Relaxed structures from a DFT study of Cu on Ge's site in GeSe2 (I-42d)

They can include metastable forms and reference structures, such as a clean host or a free molecule. Learned potentials proposed many of the starting structures, and made any amorphous part.

A periodic cell (CuGe15Se32, charge -3), relaxed in r2SCAN+rVV10:
48
Lattice="-11.5864 0 0 0 -11.5864 0 -5.7932 -5.7932 9.6418" pbc="T T T"
Cu -11.56 -11.587 0.006
Ge -11.587 -5.803 0.047
Se -10.108 -10.068 1.131
Se -1.49 -1.462 1.113
Se -4.35 -10.154 1.211
Se -7.245 -7.27 1.175
Se -4.363 -4.337 1.184
Se -7.222 -1.439 1.185
Se -1.402 -7.219 1.297
Se -10.201 -4.349 1.271
Ge -11.755 -2.832 2.333
Ge -11.441 -8.728 2.369
Ge -5.803 -8.712 2.406
Ge -5.795 -2.884 2.409
Se -10.148 -13.037 3.487
Se -13.022 -10.133 3.532
Se -4.344 -7.276 3.597
Se -7.247 -4.321 3.604
Se -4.35 -13.08 3.66
Se -7.254 -10.11 3.65
Se -10.158 -7.218 3.739
Se -13.011 -4.352 3.71
Ge -14.426 -8.715 4.773
Ge -8.762 -2.87 4.76
Ge -8.665 -8.63 4.877
Ge -14.503 -2.96 4.877
Se -13.016 -7.212 5.898
Se -10.153 -4.37 5.924
Se -13.065 -13.023 6.035
Se -7.282 -13.032 5.968
Se -10.116 -10.136 6.044
Se -4.329 -10.136 5.979
Se -7.233 -7.242 6.125
Se -4.335 -4.354 6.138
Ge -14.518 -11.581 7.224
Ge -8.678 -11.598 7.227
Ge -14.518 -5.939 7.285
Ge -8.621 -5.631 7.275
Se -10.136 -7.179 8.349
Se -13.006 -15.986 8.362
Se -15.943 -13.032 8.441
Se -7.228 -10.169 8.437
Se -7.25 -15.899 8.494
Se -10.105 -13.038 8.47
Se -13.067 -10.146 8.452
Se -15.869 -7.264 8.521
Ge -11.597 -11.593 9.632
Ge -11.569 -5.794 9.596

A periodic cell (CuGe15Se32, charge -1), relaxed in r2SCAN+rVV10:
48
Lattice="-11.5864 0 0 0 -11.5864 0 -5.7932 -5.7932 9.6418" pbc="T T T"
Ge -5.777 -11.559 0.023
Ge -5.782 -5.801 0.006
Cu -0.071 -0.042 0.01
Se -10.206 -10.034 0.962
Se -1.525 -1.554 1.031
Se -7.224 -7.254 1.209
Se -1.486 -7.181 1.235
Se -10.193 -4.361 1.184
Se -4.327 -4.349 1.183
Se -7.197 -1.435 1.238
Se -4.34 -10.148 1.278
Ge -11.609 -8.741 2.292
Ge -11.697 -2.893 2.31
Ge -5.791 -8.683 2.446
Ge -5.743 -2.884 2.41
Se -10.17 -13.058 3.485
Se -4.24 -13.074 3.61
Se -13.047 -10.138 3.587
Se -7.271 -10.1 3.643
Se -10.212 -7.291 3.586
Se -4.335 -7.24 3.639
Se -7.196 -4.318 3.606
Se -13 -4.362 3.68
Ge -8.749 -2.904 4.736
Ge -14.443 -8.671 4.826
Ge -8.721 -8.65 4.837
Ge -14.456 -2.953 4.888
Se -10.14 -4.399 5.925
Se -7.297 -13.079 5.977
Se -13.039 -13.012 6.048
Se -10.147 -10.156 6.006
Se -4.324 -10.084 6.047
Se -13.054 -7.215 6.069
Se -7.293 -7.223 6.074
Se -4.344 -4.347 6.119
Ge -14.495 -11.57 7.244
Ge -8.7 -11.605 7.193
Ge -8.685 -5.704 7.3
Ge -14.518 -5.815 7.37
Se -7.207 -10.175 8.347
Se -12.986 -15.918 8.436
Se -15.916 -13.042 8.436
Se -10.122 -13.037 8.441
Se -10.176 -7.2 8.407
Se -7.308 -15.906 8.547
Se -13.038 -10.149 8.472
Se -15.8 -7.219 8.723
Ge -5.812 -11.615 9.621

A periodic cell (CuGe15Se32, charge -1, net moment 2 μB), relaxed in r2SCAN+rVV10:
48
Lattice="-11.5864 0 0 0 -11.5864 0 -5.7932 -5.7932 9.6418" pbc="T T T"
Ge -5.772 -11.581 0.004
Ge -5.793 -5.798 0.029
Ge -0.009 -5.797 0.012
Se -10.183 -10.232 1.126
Se -1.441 -1.352 1.101
Se -7.233 -7.265 1.217
Se -1.425 -7.249 1.229
Se -10.191 -4.328 1.216
Se -4.347 -4.346 1.223
Se -7.21 -1.442 1.217
Se -4.349 -10.15 1.253
Ge -11.536 -8.771 2.335
Ge -11.675 -2.809 2.316
Ge -5.794 -8.702 2.444
Ge -5.775 -2.88 2.433
Se -10.128 -13.024 3.522
Se -13.036 -10.148 3.581
Se -10.153 -7.293 3.596
Se -4.336 -7.264 3.636
Se -13.018 -4.3 3.607
Se -7.229 -4.32 3.621
Se -4.321 -13.046 3.651
Se -7.25 -10.131 3.655
Ge -14.424 -8.685 4.817
Ge -8.687 -8.666 4.844
Ge -8.759 -2.904 4.774
Ge -14.481 -2.924 4.856
Se -10.19 -4.403 5.91
Se -7.302 -13.094 6.034
Se -13.037 -13.038 6.048
Se -10.134 -10.142 6.031
Se -4.303 -10.102 6.048
Se -12.999 -7.186 5.961
Se -7.263 -7.222 6.063
Se -4.327 -4.351 6.086
Ge -14.479 -11.59 7.245
Ge -8.701 -11.595 7.232
Ge -8.701 -5.711 7.233
Ge -14.47 -5.838 7.274
Se -12.987 -15.943 8.419
Se -15.947 -13.026 8.431
Se -7.227 -10.16 8.409
Se -10.123 -7.214 8.427
Se -7.37 -15.889 8.501
Se -10.123 -13.027 8.477
Se -13.047 -10.156 8.481
Se -15.772 -7.23 8.582
Cu -5.824 -5.783 9.431

A periodic cell (CuGe15Se32, charge +1), relaxed in r2SCAN+rVV10:
48
Lattice="-11.5864 0 0 0 -11.5864 0 -5.7932 -5.7932 9.6418" pbc="T T T"
Ge -5.853 -0.028 0.014
Ge -5.772 -5.786 0.212
Ge -11.593 -5.726 0.179
Se -0.784 -0.872 0.91
Se -10.599 -10.849 1.071
Se -4.412 -10.118 1.143
Se -1.399 -7.396 1.159
Se -7.285 -7.236 1.337
Se -7.294 -1.418 1.269
Se -10.119 -4.312 1.374
Se -4.382 -4.269 1.389
Ge -11.646 -9.035 2.265
Ge -11.46 -2.597 2.405
Ge -5.826 -8.742 2.458
Ge -5.853 -2.792 2.544
Se -10.073 -7.659 3.367
Se -13.038 -4.007 3.47
Se -13.219 -10.284 3.569
Se -4.376 -7.197 3.565
Se -10.007 -12.87 3.736
Se -4.374 -12.875 3.681
Se -7.054 -10.278 3.79
Se -7.245 -4.233 3.791
Ge -14.301 -8.486 4.612
Ge -2.917 -14.335 4.836
Ge -8.668 -8.897 4.848
Ge -8.766 -14.423 4.976
Se -12.723 -7.041 5.584
Se -7.45 -7.134 5.926
Se -4.28 -4.361 5.955
Se -10.355 -4.278 5.958
Se -13.089 -12.87 6.093
Se -7.306 -13.055 6.249
Se -10.161 -10.173 6.153
Se -4.154 -9.533 6.392
Ge -14.296 -5.877 6.897
Ge -8.883 -5.644 7.202
Ge -8.711 -11.551 7.418
Ge -14.405 -11.467 7.462
Se -15.597 -7.693 8.011
Cu -6.123 -6.733 8.011
Se -7.127 -16.15 8.203
Se -10.192 -7.212 8.439
Se -13.266 -16.083 8.498
Se -15.975 -12.888 8.468
Se -10.122 -12.999 8.64
Se -12.922 -10.074 8.628
Se -7.256 -10.073 8.627

A periodic cell (CuGe15Se32, charge +1, net moment 2 μB), relaxed in r2SCAN+rVV10 with forces of up to 0.11 eV/Å left:
48
Lattice="-11.5864 0 0 0 -11.5864 0 -5.7932 -5.7932 9.6418" pbc="T T T"
Ge -5.882 -11.569 0.004
Ge -11.515 -5.767 0.14
Ge -5.798 -5.814 0.193
Se -0.816 -0.721 0.944
Se -10.61 -10.724 1.02
Se -4.407 -10.138 1.178
Se -7.297 -1.421 1.234
Se -1.356 -7.32 1.254
Se -10.065 -4.248 1.264
Se -7.277 -7.273 1.353
Se -4.395 -4.299 1.362
Ge -11.435 -2.602 2.316
Ge -11.608 -8.957 2.361
Ge -5.81 -8.755 2.494
Ge -5.832 -2.779 2.496
Se -13.05 -4.003 3.331
Se -10.054 -7.569 3.482
Se -4.364 -12.882 3.65
Se -13.137 -10.249 3.624
Se -4.367 -7.266 3.642
Se -10.04 -12.848 3.688
Se -7.253 -4.229 3.718
Se -7.11 -10.276 3.785
Ge -2.88 -14.337 4.78
Ge -14.368 -8.607 4.777
Ge -8.787 -14.434 4.892
Ge -8.63 -8.866 4.901
Se -12.833 -7.062 5.687
Se -10.399 -4.298 5.828
Se -4.268 -4.32 5.9
Se -7.408 -7.055 5.967
Se -13.016 -12.979 6.084
Se -10.107 -10.18 6.197
Se -4.204 -9.923 6.227
Se -7.314 -13.2 6.303
Ge -14.37 -5.827 7.004
Ge -8.979 -5.644 7.135
Ge -14.413 -11.56 7.361
Ge -8.684 -11.605 7.443
Se -15.616 -7.501 8.142
Cu -6.151 -6.554 8.147
Se -7.284 -16.069 8.248
Se -10.202 -7.189 8.445
Se -13.191 -15.967 8.473
Se -15.914 -12.993 8.502
Se -12.945 -10.151 8.553
Se -7.184 -10.133 8.571
Se -10.087 -13.034 8.688

A periodic cell (CuGe15Se32, charge +3), relaxed in r2SCAN+rVV10 with forces of up to 0.15 eV/Å left:
48
Lattice="-11.5864 0 0 0 -11.5864 0 -5.7932 -5.7932 9.6418" pbc="T T T"
Ge -5.873 -11.56 0.086
Ge -11.534 -5.786 0.206
Ge -5.8 -5.797 0.205
Se -10.821 -10.921 0.77
Se -1.011 -0.919 0.977
Se -4.356 -10.166 1.23
Se -1.349 -7.362 1.294
Se -10.103 -4.256 1.298
Se -4.393 -4.238 1.316
Se -7.336 -1.378 1.289
Se -7.257 -7.292 1.352
Ge -11.606 -9.06 2.304
Ge -11.521 -2.658 2.348
Ge -5.714 -8.692 2.497
Ge -5.882 -2.802 2.491
Se -9.991 -7.719 3.434
Se -13.144 -4.004 3.402
Se -13.184 -10.266 3.634
Se -4.277 -7.119 3.551
Se -7.268 -4.364 3.624
Se -10.094 -12.903 3.709
Se -4.523 -12.893 3.761
Se -6.881 -10.185 3.946
Ge -14.257 -8.433 4.656
Ge -8.879 -3.053 4.726
Ge -2.957 -14.296 4.828
Ge -8.56 -8.886 4.962
Se -12.655 -7.052 5.66
Se -10.507 -4.391 5.745
Se -4.22 -4.405 5.945
Se -13.135 -12.831 6.073
Se -9.992 -10.382 6.13
Se -7.398 -7.018 6.059
Se -4.191 -9.383 6.44
Se -7.361 -13.696 6.488
Ge -14.207 -5.839 6.945
Ge -9.03 -5.611 7.092
Ge -8.676 -11.743 7.543
Ge -14.442 -11.419 7.451
Se -7.405 -15.629 8.059
Se -15.558 -7.591 8.067
Cu -5.99 -6.209 8.15
Se -13.219 -16 8.53
Se -15.922 -12.92 8.49
Se -10.095 -7.12 8.542
Se -7.198 -10.213 8.566
Se -12.899 -10.076 8.592
Se -10.163 -13.107 8.719

A periodic cell (CuGe15Se32, charge +3, net moment 2 μB), relaxed in r2SCAN+rVV10 with forces of up to 0.11 eV/Å left:
48
Lattice="-11.5864 0 0 0 -11.5864 0 -5.7932 -5.7932 9.6418" pbc="T T T"
Ge -5.899 -11.59 0.044
Ge -5.749 -5.791 0.23
Ge -11.592 -5.738 0.17
Se -0.778 -0.772 0.958
Se -10.583 -10.746 1.056
Se -4.414 -10.155 1.177
Se -1.405 -7.377 1.185
Se -7.275 -7.24 1.338
Se -10.104 -4.297 1.324
Se -7.317 -1.493 1.252
Se -4.349 -4.258 1.383
Ge -11.632 -8.97 2.326
Ge -11.415 -2.602 2.377
Ge -5.804 -8.721 2.467
Ge -5.834 -2.832 2.566
Se -10.062 -7.599 3.44
Se -13.032 -3.935 3.456
Se -9.892 -12.846 3.634
Se -13.19 -10.241 3.613
Se -4.372 -7.163 3.564
Se -4.427 -12.861 3.708
Se -7.257 -4.306 3.746
Se -7.031 -10.268 3.802
Ge -14.306 -8.447 4.624
Ge -8.747 -14.474 4.924
Ge -2.927 -14.273 4.857
Ge -8.674 -8.925 4.859
Se -12.741 -7.021 5.632
Se -4.284 -4.366 5.904
Se -10.411 -4.268 5.88
Se -7.46 -7.125 5.963
Se -13.076 -12.85 6.112
Se -10.131 -10.295 6.115
Se -7.284 -13.236 6.347
Se -4.16 -9.502 6.411
Ge -14.327 -5.859 6.927
Ge -9.012 -5.672 7.133
Ge -8.689 -11.642 7.448
Ge -14.39 -11.433 7.481
Se -15.615 -7.727 8.036
Se -7.213 -16.166 8.187
Cu -6.246 -6.793 8.161
Se -13.306 -16.061 8.531
Se -15.929 -12.884 8.494
Se -10.227 -7.206 8.46
Se -7.27 -10.109 8.608
Se -12.854 -10.048 8.608
Se -10.142 -13.048 8.659

A periodic cell (CuGe15Se32, charge -2, net moment 1 μB), relaxed in r2SCAN+rVV10:
48
Lattice="-11.5864 0 0 0 -11.5864 0 -5.7932 -5.7932 9.6418" pbc="T T T"
Ge -0.014 -5.81 0.016
Se -10.134 -10.038 1.035
Se -1.496 -1.508 1.066
Se -4.361 -10.151 1.238
Se -7.243 -7.262 1.185
Se -10.196 -4.372 1.246
Se -4.349 -4.348 1.191
Se -7.214 -1.444 1.218
Se -1.439 -7.214 1.262
Ge -11.507 -8.737 2.323
Ge -11.717 -2.857 2.319
Ge -5.811 -8.702 2.422
Ge -5.776 -2.893 2.416
Se -10.158 -13.048 3.498
Se -13.026 -10.142 3.542
Se -7.272 -10.109 3.649
Se -4.341 -7.269 3.605
Se -7.236 -4.324 3.607
Se -4.319 -13.082 3.651
Se -10.187 -7.256 3.668
Se -13.002 -4.346 3.687
Ge -14.426 -8.698 4.781
Ge -8.755 -2.887 4.761
Ge -8.692 -8.636 4.861
Ge -14.49 -2.959 4.879
Se -10.139 -4.383 5.948
Se -7.287 -13.054 5.979
Se -13.058 -13.032 6.045
Se -10.124 -10.143 6.033
Se -4.32 -10.108 5.997
Se -13.036 -7.209 5.965
Se -7.257 -7.231 6.104
Se -4.338 -4.366 6.125
Ge -14.505 -11.573 7.224
Ge -8.689 -11.606 7.218
Ge -14.512 -5.892 7.323
Ge -8.651 -5.68 7.301
Se -12.997 -15.964 8.393
Se -15.933 -13.023 8.432
Se -7.229 -10.171 8.404
Se -10.161 -7.203 8.377
Se -7.301 -15.9 8.544
Se -10.121 -13.039 8.46
Se -13.052 -10.149 8.457
Se -15.824 -7.27 8.604
Ge -11.591 -11.594 9.641
Ge -11.575 -5.794 9.629
Cu -5.801 -5.812 9.625

A periodic cell (CuGe15Se32, net moment 1 μB), relaxed in r2SCAN+rVV10 with forces of up to 0.14 eV/Å left:
48
Lattice="-11.5864 0 0 0 -11.5864 0 -5.7932 -5.7932 9.6418" pbc="T T T"
Ge -5.792 -11.585 0.03
Ge -11.58 -5.777 0.078
Ge -5.797 -5.79 0.095
Se -10.699 -10.837 1.175
Se -4.367 -10.129 1.242
Se -1.444 -7.321 1.179
Se -10.135 -4.284 1.237
Se -7.229 -1.452 1.236
Se -0.952 -0.89 1.175
Se -7.242 -7.256 1.276
Se -4.364 -4.344 1.303
Ge -11.725 -8.916 2.362
Ge -11.474 -2.701 2.412
Ge -5.821 -8.733 2.482
Ge -5.784 -2.841 2.488
Se -10.103 -7.524 3.356
Se -13.073 -4.114 3.412
Se -4.34 -12.921 3.629
Se -10.027 -12.966 3.729
Se -13.167 -10.212 3.696
Se -7.221 -10.245 3.665
Se -4.385 -7.269 3.679
Se -7.192 -4.298 3.712
Ge -14.47 -14.369 4.806
Ge -8.714 -8.808 4.805
Ge -8.711 -14.513 4.908
Ge -14.453 -8.633 4.88
Se -12.862 -7.133 5.781
Se -10.276 -4.422 5.842
Se -7.381 -7.236 5.959
Se -4.215 -4.333 5.996
Se -13.007 -13.011 6.087
Se -7.31 -13.021 6.123
Se -10.177 -10.146 6.096
Se -4.286 -10.091 6.132
Ge -14.303 -5.811 7.122
Ge -8.83 -5.769 7.169
Ge -14.442 -11.575 7.315
Ge -8.731 -11.562 7.335
Se -15.681 -7.312 8.226
Se -7.454 -15.867 8.266
Se -13.028 -15.927 8.482
Se -15.922 -13.006 8.506
Se -10.137 -13.028 8.543
Se -13.016 -10.13 8.529
Se -7.239 -10.122 8.523
Se -10.142 -7.246 8.496
Cu -5.723 -5.754 8.604

A periodic cell (CuGe15Se32, net moment 3 μB), relaxed in r2SCAN+rVV10:
48
Lattice="-11.5864 0 0 0 -11.5864 0 -5.7932 -5.7932 9.6418" pbc="T T T"
Ge -5.808 -5.805 0.017
Ge -0.025 -5.804 0.014
Se -1.448 -1.409 1.119
Se -10.164 -10.172 1.161
Se -4.345 -10.161 1.241
Se -7.238 -7.269 1.216
Se -1.442 -7.289 1.205
Se -10.195 -4.332 1.207
Se -4.376 -4.335 1.206
Se -7.241 -1.414 1.2
Ge -11.552 -8.742 2.39
Ge -5.782 -8.69 2.433
Ge -11.668 -2.853 2.363
Ge -5.817 -2.882 2.407
Se -10.157 -13.014 3.542
Se -4.328 -13.052 3.609
Se -13.029 -10.165 3.604
Se -10.165 -7.258 3.629
Se -4.316 -7.261 3.623
Se -13.022 -4.344 3.632
Se -7.259 -4.311 3.619
Se -7.233 -10.116 3.657
Ge -14.439 -8.701 4.824
Ge -8.685 -8.657 4.845
Ge -8.758 -2.878 4.788
Ge -2.922 -2.938 4.832
Se -13.069 -13.062 6.038
Se -7.292 -13.065 6.029
Se -10.134 -10.132 6.025
Se -4.324 -10.114 6.045
Se -13.008 -7.211 5.989
Se -10.172 -4.369 5.972
Se -7.243 -7.218 6.057
Se -4.362 -4.364 6.063
Ge -14.5 -11.606 7.242
Ge -8.707 -11.584 7.234
Ge -8.671 -5.712 7.234
Ge -14.488 -5.832 7.25
Se -13.032 -15.942 8.427
Se -15.974 -13.04 8.428
Se -7.246 -10.151 8.435
Se -10.093 -7.198 8.444
Se -7.233 -15.912 8.469
Se -10.136 -13.026 8.458
Se -13.058 -10.169 8.458
Se -15.893 -7.232 8.496
Ge -11.576 -17.366 9.634
Cu -5.785 -5.79 9.577

A periodic cell (CuGe15Se32, net moment 1 μB), relaxed in r2SCAN+rVV10:
48
Lattice="-11.5864 0 0 0 -11.5864 0 -5.7932 -5.7932 9.6418" pbc="T T T"
Ge -5.755 -11.598 0.025
Ge -11.574 -5.834 0.005
Ge -5.784 -5.817 0.088
Se -10.184 -10.251 1.049
Se -1.44 -1.432 0.995
Se -1.439 -7.27 1.205
Se -10.162 -4.367 1.209
Se -7.195 -1.451 1.236
Se -4.32 -10.181 1.274
Se -7.223 -7.306 1.258
Se -4.328 -4.373 1.275
Ge -11.578 -8.819 2.293
Ge -11.64 -2.845 2.29
Ge -5.77 -8.735 2.474
Ge -5.747 -2.87 2.454
Se -10.132 -13.032 3.509
Se -4.253 -13.025 3.632
Se -13.026 -10.201 3.586
Se -10.16 -7.374 3.552
Se -13 -4.306 3.602
Se -7.191 -4.32 3.643
Se -7.222 -10.182 3.678
Se -4.309 -7.29 3.658
Ge -14.386 -8.7 4.83
Ge -8.694 -8.734 4.836
Ge -8.777 -2.938 4.762
Ge -14.432 -14.493 4.862
Se -10.217 -4.463 5.864
Se -10.138 -10.205 6.029
Se -12.961 -7.207 5.998
Se -7.279 -7.25 6.027
Se -7.319 -13.192 6.099
Se -13.001 -13.02 6.069
Se -4.267 -10.071 6.11
Se -4.29 -4.35 6.069
Ge -8.73 -5.763 7.197
Ge -14.451 -11.599 7.289
Ge -8.698 -11.624 7.258
Ge -14.431 -5.812 7.278
Se -12.954 -15.94 8.44
Se -15.933 -13.065 8.423
Se -7.187 -10.186 8.387
Se -7.402 -15.907 8.477
Se -10.115 -13.039 8.522
Se -13.025 -10.172 8.536
Se -10.098 -7.25 8.462
Se -15.776 -7.219 8.582
Cu -5.852 -5.792 9.391

A periodic cell (CuGe15Se32, charge +3), relaxed in r2SCAN+rVV10 with forces of up to 0.11 eV/Å left:
48
Lattice="-11.5864 0 0 0 -11.5864 0 -5.7932 -5.7932 9.6418" pbc="T T T"
Ge -5.864 -11.526 0.03
Ge -11.466 -5.745 0.216
Ge -5.787 -5.75 0.295
Se -10.752 -10.815 0.709
Se -0.904 -0.883 0.773
Se -4.415 -10.1 1.214
Se -7.271 -1.388 1.243
Se -1.303 -7.303 1.304
Se -10.055 -4.218 1.336
Se -7.278 -7.226 1.424
Se -4.354 -4.22 1.406
Ge -11.578 -9.079 2.24
Ge -11.504 -2.579 2.297
Ge -5.787 -8.699 2.533
Ge -5.81 -2.719 2.526
Se -10.066 -7.672 3.438
Se -13.083 -3.96 3.388
Se -13.149 -10.32 3.53
Se -10.062 -12.788 3.604
Se -4.283 -7.181 3.584
Se -7.231 -4.241 3.677
Se -4.425 -12.833 3.803
Se -6.997 -10.187 3.951
Ge -14.216 -8.511 4.589
Ge -8.922 -2.946 4.664
Ge -14.498 -14.313 4.86
Ge -8.621 -8.808 4.958
Se -12.683 -7.078 5.64
Se -10.477 -4.395 5.634
Se -4.248 -4.4 5.921
Se -13.024 -12.931 6.133
Se -7.362 -7.016 6.071
Se -10.084 -10.2 6.215
Se -4.059 -9.593 6.352
Se -7.451 -13.502 6.45
Ge -14.303 -5.927 6.915
Ge -8.929 -5.436 7.057
Ge -14.329 -11.501 7.472
Ge -8.753 -11.584 7.567
Se -7.48 -15.289 8.01
Se -15.577 -7.829 7.974
Cu -6.422 -7.755 8.199
Se -13.281 -16.063 8.475
Se -15.926 -12.92 8.474
Se -10.003 -6.978 8.489
Se -12.891 -10.075 8.645
Se -7.215 -10.102 8.7
Se -10.12 -13.027 8.801

A periodic cell (CuGe31Se64, charge +3), relaxed in r2SCAN+rVV10:
96
Lattice="0 -11.5864 -9.6418 -11.5864 0 -9.6418 11.5864 0 -9.6418" pbc="T T T"
Ge -0.211 -8.977 -26.535
Se -1.588 -10.209 -25.081
Ge -2.96 -8.649 -23.936
Se 1.486 -10.061 -22.8
Se -1.424 -7.204 -22.812
Se -4.383 -10.137 -22.746
Ge 2.957 -11.521 -21.633
Ge -2.831 -5.715 -21.619
Se 4.388 -10.029 -20.464
Se -4.275 -7.185 -20.468
Se 1.494 -7.12 -20.515
Se -1.474 -10.185 -20.442
Se -7.566 -10.423 -20.314
Se -1.39 -4.28 -20.278
Ge 5.851 -11.408 -19.218
Ge 5.84 -5.787 -19.181
Ge 0.156 -5.71 -19.146
Se -10.881 -10.757 -18.34
Se -0.893 -0.956 -18.334
Se -4.429 -10.142 -18.207
Se 1.456 -10.11 -18.089
Se -7.269 -7.207 -18.145
Se -1.36 -7.187 -18.091
Se -4.3 -4.333 -18.134
Se 4.339 -7.155 -17.979
Se 1.611 -4.266 -17.969
Se 7.25 -10.016 -17.927
Ge -5.866 -8.71 -16.99
Ge 0.001 -8.702 -16.877
Ge 0.187 -2.703 -16.87
Ge 5.785 -8.572 -16.75
Ge 5.898 -2.978 -16.744
Se -1.53 -10.214 -15.852
Se -10.193 -7.496 -15.949
Se -1.375 -4.176 -15.864
Se -4.35 -7.246 -15.843
Se -7.194 -4.305 -15.816
Se -7.273 -10.135 -15.714
Se 4.298 -10.064 -15.688
Se -4.252 -1.443 -15.689
Se 1.295 -7.293 -15.484
Se 7.214 -7.172 -15.474
Se 4.448 -4.364 -15.477
Se 1.577 -1.37 -15.51
Ge -3.096 -8.874 -14.715
Ge -8.738 -8.697 -14.52
Ge -2.823 -2.906 -14.483
Ge 2.836 -8.735 -14.392
Ge 2.972 -2.905 -14.334
Se -4.621 -10.221 -13.569
Se -6.952 -1.33 -13.554
Se -7.351 -7.009 -13.503
Se -4.207 -4.577 -13.456
Se 1.448 -10.336 -13.286
Se 1.467 -4.354 -13.2
Se 4.398 -1.404 -13.163
Se 4.28 -7.355 -13.132
Se 7.361 -4.16 -13.073
Se -1.455 -1.524 -13.142
Se -1.591 -7.799 -12.997
Se -9.934 -3.8 -12.977
Ge -8.581 -0.214 -12.278
Ge -3.022 -11.221 -12.183
Ge 2.854 -5.854 -11.987
Ge -8.558 -5.704 -11.952
Ge -2.923 -0.049 -11.985
Ge -2.952 -5.898 -11.942
Se -1.612 -9.461 -11.296
Se -9.796 -2.135 -11.255
Se 4.307 -4.369 -10.851
Cu 10.974 -1.93 -10.934
Se -4.45 -7.306 -10.802
Se 1.384 -7.325 -10.806
Se -1.433 -4.48 -10.848
Se -7.064 -4.289 -10.815
Se -4.389 -1.526 -10.845
Se 1.527 -1.409 -10.812
Se 7.522 -1.117 -10.685
Ge 5.801 -5.768 -9.669
Ge -5.849 -0.128 -9.618
Ge 0.028 -0.009 -9.635
Ge -0.047 -5.921 -9.544
Se 1.429 -4.419 -8.453
Se -1.407 -1.499 -8.462
Se 4.445 -1.391 -8.504
Se -1.544 -7.304 -8.325
Se -4.254 -4.401 -8.342
Se -7.175 -1.545 -8.269
Ge 0.048 -2.918 -7.253
Ge 5.896 -2.836 -7.32
Se 1.511 -1.373 -6.183
Se -4.191 -1.481 -6.018
Se -1.234 -4.293 -5.798
Ge 3.123 -2.675 -5.073
Ge -2.752 -2.831 -4.706
Se -1.414 -1.169 -3.485

A periodic cell (CuGe15Se32, net moment 1 μB), relaxed in r2SCAN+rVV10 with forces of up to 0.14 eV/Å left:
48
Lattice="-11.5864 0 0 0 -11.5864 0 -5.7932 -5.7932 9.6418" pbc="T T T"
Ge -5.821 -11.57 0.031
Ge -11.563 -5.759 0.139
Ge -5.79 -5.785 0.149
Se -0.872 -0.812 1.004
Se -10.679 -10.786 1.075
Se -4.358 -10.128 1.218
Se -1.405 -7.338 1.226
Se -7.251 -7.252 1.316
Se -10.129 -4.252 1.287
Se -4.357 -4.317 1.34
Se -7.25 -1.426 1.25
Ge -11.664 -8.981 2.347
Ge -11.484 -2.588 2.365
Ge -5.798 -8.733 2.481
Ge -5.795 -2.811 2.497
Se -10.074 -7.571 3.401
Se -13.045 -4.037 3.401
Se -10.006 -12.879 3.688
Se -4.35 -12.907 3.66
Se -7.151 -10.258 3.712
Se -13.147 -10.239 3.687
Se -4.367 -7.277 3.684
Se -7.224 -4.24 3.725
Ge -14.468 -14.358 4.816
Ge -8.674 -8.851 4.842
Ge -8.752 -14.44 4.907
Ge -14.4 -8.634 4.86
Se -12.838 -7.073 5.722
Se -7.432 -7.072 5.908
Se -10.361 -4.298 5.858
Se -4.25 -4.317 5.978
Se -13.006 -13.004 6.109
Se -10.155 -10.145 6.146
Se -7.298 -13.065 6.186
Se -4.252 -10.023 6.194
Ge -14.327 -5.808 7.064
Ge -8.924 -5.64 7.171
Ge -14.431 -11.563 7.341
Ge -8.705 -11.57 7.368
Cu -6.077 -6.553 7.951
Se -7.242 -16.083 8.225
Se -15.571 -7.375 8.279
Se -10.19 -7.202 8.447
Se -13.096 -15.944 8.489
Se -15.93 -12.975 8.522
Se -10.116 -13.005 8.598
Se -12.988 -10.132 8.551
Se -7.234 -10.122 8.568

A periodic cell (CuGe15Se32, net moment 1 μB), relaxed in r2SCAN+rVV10:
48
Lattice="-11.5864 0 0 0 -11.5864 0 -5.7932 -5.7932 9.6418" pbc="T T T"
Ge -5.776 -11.568 0.019
Ge -5.791 -5.798 0.049
Se -1.442 -1.406 1.027
Se -10.197 -10.214 1.069
Se -1.438 -7.243 1.214
Se -4.344 -4.351 1.241
Se -10.179 -4.349 1.204
Se -7.202 -1.431 1.236
Se -4.345 -10.148 1.266
Se -7.225 -7.261 1.251
Ge -11.584 -8.777 2.321
Ge -11.644 -2.828 2.304
Ge -5.759 -2.865 2.441
Ge -5.788 -8.701 2.47
Se -10.142 -13.016 3.528
Se -4.286 -13.004 3.623
Se -13.031 -10.162 3.606
Se -10.154 -7.326 3.561
Se -4.331 -7.25 3.648
Se -13.023 -4.294 3.586
Se -7.212 -4.318 3.616
Se -7.232 -10.156 3.674
Ge -14.453 -14.473 4.838
Ge -14.426 -8.675 4.825
Ge -8.697 -8.703 4.838
Ge -8.763 -2.913 4.755
Se -10.204 -4.42 5.877
Se -10.136 -10.172 6.038
Se -12.998 -7.209 6.019
Se -7.294 -7.222 6.043
Se -7.316 -13.13 6.061
Se -13.027 -13.014 6.059
Se -4.29 -10.076 6.09
Se -4.295 -4.336 6.053
Ge -8.739 -5.732 7.218
Ge -14.466 -11.582 7.279
Ge -8.711 -11.612 7.26
Ge -14.453 -5.788 7.283
Se -12.976 -15.907 8.437
Se -15.941 -13.046 8.426
Se -7.215 -10.163 8.394
Se -7.411 -15.861 8.481
Se -10.14 -13.046 8.491
Se -13.028 -10.144 8.499
Se -10.128 -7.22 8.453
Se -15.786 -7.206 8.585
Cu -5.861 -5.765 9.388
Ge -5.796 -11.604 9.637
